First-principles data

- AuMo2S4Br (Pmm2, #25): r²SCAN+rVV10 mean atomic volume 20.9 Å3/atom
- TcMnAl2 (Fm-3m, #225): r2SCAN meta-GGA mean atomic volume 13.8 Å3/atom
- BaFeO3 (P63/mmc): r²SCAN+U mean atomic volume 13.1 Å3/atom [observed: BaFeO3 (R3m): volume = 13.08 Å³/atom (293 K, diffraction)]
- BeCN2 (Cmc21, #36): r2SCAN meta-GGA mean atomic volume 9.4 Å3/atom
- rock-salt LaO (Fm-3m): r2SCAN meta-GGA mean atomic volume 17.1 Å3/atom
- Cs3RhTl2Pb2 (P4/mmm, #123): r2SCAN meta-GGA mean atomic volume 48.3 Å3/atom
- NaHSO4·H2O (Cc, #9): r²SCAN+rVV10 mean atomic volume 10.3 Å3/atom [observed: volume = 10.83 Å³/atom (diffraction)]
- ThPuTe2 (Fm-3m, #225): r2SCAN meta-GGA mean atomic volume 28.3 Å3/atom